{"formula": "SrMg3SnN4", "sg": "Cm", "xc": "PBEsol", "volume [Å³/atom]": 14.1}
{"formula": "NbTaC2", "sg": "P3m1", "xc": "r²SCAN", "volume [Å³/atom]": 14.0}
{"formula": "In2CoNiBi2", "sg": "R3m", "xc": "MACE-MPA-0 (machine-learned potential)", "volume [Å³/atom]": 21.9}
{"formula": "C13H12N2O2", "sg": "P-1", "case": "under an applied pressure of 1 GPa", "expt.": "C13H12N2O2 (P-1) at ambient pressure: volume = 10.06 Å³/atom (298 K, diffraction)", "xc": "HSE06+D3(BJ)", "remark": "doubtful: the cell isn't fully relaxed", "volume [Å³/atom]": 8.7}
{"formula": "In2Te", "sg": "Cmcm", "case": "at 1 GPa", "xc": "rev-vdW-DF2", "volume [Å³/atom]": 30.9}
{"formula": "RhPt5", "sg": "Cmmm", "xc": "r²SCAN", "volume [Å³/atom]": 15.0}
{"formula": "Nb3C4", "sg": "Immm", "xc": "PBEsol", "volume [Å³/atom]": 10.2}
{"formula": "C7H6ClNO2", "sg": "P-1", "case": "under an applied pressure of 3 GPa", "expt.": "C7H6ClNO2 (P-1) at ambient pressure: volume = 10.99 Å³/atom (293 K, diffraction)", "xc": "rVV10", "volume [Å³/atom]": 9.0}
{"formula": "AsSeCl", "sg": "P21/m", "xc": "vdW-DF2", "volume [Å³/atom]": 27.5}
{"formula": "YInCl6", "sg": "C2", "xc": "PET-MAD-S 1.6+D3(BJ) (machine-learned potential)", "volume [Å³/atom]": 28.3}
{"formula": "Pt5SnSb", "sg": "P4/mmm", "case": "at 3 GPa", "xc": "PBEsol", "volume [Å³/atom]": 17.1}
{"formula": "InGaAl3P5", "sg": "R3m", "case": "+2.4% biaxial strain in the (0001) plane", "xc": "PET-MAD-S 1.6 (machine-learned potential)", "volume [Å³/atom]": 22.2}
{"formula": "Ca2MgNi4Sn3", "sg": "P-4m2", "xc": "SevenNet-0 (machine-learned potential)", "volume [Å³/atom]": 19.7}
{"formula": "V4NiGaC2", "sg": "P-6m2", "xc": "mBEEF", "volume [Å³/atom]": 11.2}
{"formula": "SrCaO2", "sg": "R-3m", "case": "(0001) biaxial strain, ε = -1%", "xc": "rigid-ion Morse (force field)", "volume [Å³/atom]": 15.0}
{"formula": "SnZn4Se5", "sg": "I4/mmm", "xc": "PET-OMat-S (machine-learned potential)", "volume [Å³/atom]": 21.2}
{"formula": "ZrSn2S4Se2", "sg": "C2/m", "case": "(001) biaxial strain, ε = +3%", "xc": "HSE06+D3", "volume [Å³/atom]": 25.4}
{"formula": "Zr3GaC", "sg": "Pm-3m", "xc": "PBEsol", "volume [Å³/atom]": 17.8}
{"formula": "C4H5N3O5", "sg": "P-1", "case": "under an applied pressure of 1 GPa", "expt.": "C4H5N3O5 (P-1) at ambient pressure: volume = 9.84 Å³/atom (170 K, diffraction)", "xc": "rVV10", "volume [Å³/atom]": 9.0}
{"formula": "W2Au10Zn3Pd", "sg": "Amm2", "xc": "r²SCAN", "volume [Å³/atom]": 16.5}
{"formula": "Nb7Ru", "sg": "Im-3m", "case": "uniaxially strained by +1.5% along [001]", "xc": "HSE06", "volume [Å³/atom]": 17.2}
{"formula": "NbW3Se5Te3", "sg": "P3m1", "case": "-3% uniaxial strain along [0001]", "xc": "r2SCAN+rVV10", "volume [Å³/atom]": 22.2}
{"formula": "Hf3PAs", "sg": "Cmcm", "xc": "SevenNet-l3i5 (machine-learned potential)", "remark": "doubtful: it relaxed to a cell whose proportions differ from the given one's by over 8%", "volume [Å³/atom]": 19.7}
{"formula": "Mn4PdPtNi4", "sg": "P4/m", "xc": "LDA", "volume [Å³/atom]": 11.9}